At the r²SCAN + SOC level, Na₃AsF₆ [#14] shows a r²SCAN bandgap including SOC of 4.96 eV.

According to r²SCAN + SOC, Na₃Ca₂SbS₆ [#12] has a r²SCAN bandgap including SOC of 1.31 eV.

According to r²SCAN + SOC, Ca₂ZnWO₆ [#12] has a r²SCAN bandgap including SOC of 3.23 eV.

At the r²SCAN + SOC level, Ac₂GeI₂ [#164] shows a r²SCAN bandgap including SOC of 0.57 eV.

At the r²SCAN + SOC level, RaAg₂O₄ [#88] shows a r²SCAN bandgap including SOC of 1.19 eV.

At the r²SCAN + SOC level, C₈H₁₈Cl₆N₁₀P₆ [#2] shows a r²SCAN bandgap including SOC of 3.99 eV.

At the r²SCAN + SOC level, In₄Se₃ (tetraindium triselenide) [#58] shows a r²SCAN bandgap including SOC of 0.42 eV. As measured, it has a band gap of 0.62 eV (optical measurement).

According to r²SCAN + SOC, Rb2PtSe2 [Immm] has a r²SCAN bandgap including SOC of 1.26 eV.